Computed values

PBE predicts that FeB-type TiSi (under biaxial strain of -1.2% in the (100) plane) has a maximum first-shell Si–neighbour separation r<sub>max</sub> of 2.776 Å and a strain component in the direction normal to (100) of 1.085 %.
r²SCAN+rVV10 gives BiRuO<sub>3</sub> (#160) (same cell size and shape as BiAlO<sub>3</sub>) a computed band-gap energy of 0.00 eV.
PBE predicts that TiO<sub>2</sub>-II has a volume of 10.5 Å^3/atom. Experiment gives TiO2 (P42/mnm) a volume of 10.39 Å³/atom (diffraction).
MACE-MPA-0 (machine-learned potential) gives B<sub>4</sub>Al<sub>2</sub>Sb<sub>2</sub>PN<sub>3</sub> (#6) a volume of 14.5 Å^3/atom.
PBE+D3(BJ) predicts that an atomically thin sheet of Na<sub>2</sub>H<sub>6</sub>SnSe<sub>6</sub> has an electron affinity (EA) of 3.27 eV.
SCAN predicts that KYHf2Te6 (Amm2) has a D(E) averaged from about 0.2 eV below to about 0.2 eV above E<sub>F</sub> of 0.138 states/eV per atom.
PBEsol predicts that Ag<sub>4</sub>S<sub>3</sub> (#166) has a D(E) averaged from about 0.2 eV below to about 0.2 eV above E<sub>F</sub> of 0.605 states/eV per atom.
PBEsol predicts that Ba3WS6 (Fm-3m) (at 4.5 GPa) has a volume of 26.1 Å^3/atom.
PBEsol gives Al<sub>3</sub>NiN (#221) a computed band-gap energy of 0.00 eV.
AM05 gives CoPtAgAl (#216) a computed band-gap energy of 0.00 eV.
PET-OMAD-S (machine-learned potential) predicts that Hg<sub>2</sub>GeSe<sub>4</sub> (#82) has a volume of 26.0 Å^3/atom. As measured, it has a volume of 25.93 Å³/atom (diffraction).
PET-OMAD-S (machine-learned potential) gives Ti3Ta3Ru4Cu2 (P-3m1) (-1.2% biaxial strain in the (0001) plane) a ΔE vs. the undeformed cell of 4.165 meV/atom and a mean in-plane stress σ<sub>∥</sub> (positive = tensile) of -3.812 GPa.
r²SCAN+D3(BJ) predicts that Se<sub>3</sub>Cl<sub>2</sub> (#14) (uniaxially strained by -2.4% along [100]) has a ΔE vs. the undeformed cell of 1.443 meV/atom and a σ (uniaxial, tension positive) of -0.653 GPa.
optB88-vdW predicts that Sn<sub>2</sub>ZrNbO<sub>6</sub> (#25) has a volume of 14.4 Å^3/atom.
RPBE predicts that MoAl<sub>4</sub> (#71) (remark: doubtful: it includes the strain energy of another functional's geometry) has an enthalpy of formation of 0.12 eV per atom.
PBE predicts that GeBiGaTe<sub>4</sub> (#119) has a density of 6.572 g/cm³, a mean NN distance of 2.965 Å, an a-axis lattice constant of 6.099 Å, a unit cell dimension c of 11.71 Å and an average nearest-neighbor distance at the 6-coordinate Ga site of 2.993 Å.
PET-OMAD-S (machine-learned potential) predicts that ordered Ta<sub>0.5</sub>Nb<sub>0.5</sub>As (#166) has an enthalpy of formation of -0.15 eV per atom.
PBE+D3(BJ) gives Sn4Se5S3 (P3m1) an orientationally averaged effective hole mass (harmonic average) of 0.762 m₀ and a total energy with respect to the Cm configuration with 58% unlike-atom pairs of 3.277 meV/atom.
SevenNet-l3i5 (machine-learned potential) predicts that Cr<sub>3</sub>NiBi<sub>4</sub> (#164) has a volume of 23.0 Å^3/atom.
PBEsol predicts that ordered Zr<sub>0.25</sub>Ti<sub>0.75</sub>Si (#25) has an a-axis lattice constant of 3.661 Å, a b of 7.491 Å, a unit cell dimension c of 4.439 Å, a density of 4.735 g/cm³ and a mean NN distance of 2.607 Å.
PBE gives Li3AgCl3Br (I4mm) (+2% uniaxial strain along [110], other dimensions held) a ΔE vs. the undeformed cell of 1.381 meV/atom and a σ (uniaxial, tension positive) of 1.063 GPa.
PBEsol gives ZrPtGe<sub>2</sub> (#26) an enthalpy of formation of -0.55 eV per atom.
revPBE predicts that CuSe (#186) (remark: doubtful: it includes the strain energy of another functional's geometry) has an enthalpy of formation of -0.06 eV per atom. Measurements on CuSe (P63/mmc) find a formation enthalpy of -39.6 kJ/mol (at 298 K, by calorimetry).
PBE predicts that Cs2NaGaF6 (Fm-3m) (remark: doubtful: it includes the strain energy of another functional's geometry) has an enthalpy of formation of -2.94 eV per atom.
r2SCAN gives Ba2InPO6 (P4/mmm) (on the lattice of Ba2InVO6) a computed band-gap energy of 0.68 eV.
LAK predicts that CoSe (#194) has a D(E) averaged from about 0.2 eV below to about 0.2 eV above E<sub>F</sub> of 0.627 states/eV per atom and an average Fermi velocity of 3.313 10⁵ m/s.
CHGNet 0.3.0 (machine-learned potential) gives Mn2FeNi (P2/m) (-0.8% biaxial strain in the (001) plane) a ΔE vs. the undeformed cell of 1.358 meV/atom and a mean in-plane stress σ<sub>∥</sub> (positive = tensile) of -2.530 GPa.
MACE-MPA-0 (machine-learned potential) predicts that LuTaO<sub>4</sub> (#1) has a bulk modulus of 149 GPa.
Tersoff (force field) predicts that zincite (ZnO) (uniaxially strained by -1% along [11-20]) has a lowest zone-centre optic mode frequency (negative when imaginary) of 99.43 cm^-1.
PBEsol predicts that PtNiGeSi (#31) (uniaxially strained by +0.8% along [001]) has a maximum first-shell Ge–neighbour separation r<sub>max</sub> of 2.818 Å and an average strain perpendicular to the loading direction of -0.265 %.
HSEsol gives ScN (#187) a computed band-gap energy of 0.84 eV. In experiments on ScN (rock salt, Fm-3m), the band gap is 1.2 eV (ARPES).
CHGNet 0.3.0 (machine-learned potential) predicts that Th<sub>2</sub>SbN<sub>2</sub> (#139) (under biaxial strain of -2% in the (001) plane) has a lowest zone-centre optic mode frequency (negative when imaginary) of 47.92 cm^-1.